crystal & space group & system & theory & result & observed \\
\hline
AgPd5 & P4/mmm, No. 123 & - & HISS & density of states within about 0.2 eV of the Fermi level 0.921 states/eV per atom & - \\
FeSi2 & P4/mmm & (101) surface, 9.5 Å film & SG4 & work function 4.5 eV & FeSi2 (Cmce): work function 4.7 eV (film, ultraviolet photoelectron spectroscopy) \\
Cu2IrNi2Ta & Imm2, No. 44 & - & SevenNet-l3i5 (machine-learned potential) & transverse speed of sound in a polycrystal 1.818 km/s; elastic Debye temperature 263.4 K & - \\
T′-La2CuO4 & I4/mmm & H substituting for O (6-fold site), 1 in 20 & hybrid DFT (HSE06) & substitution energy 1.6 eV & - \\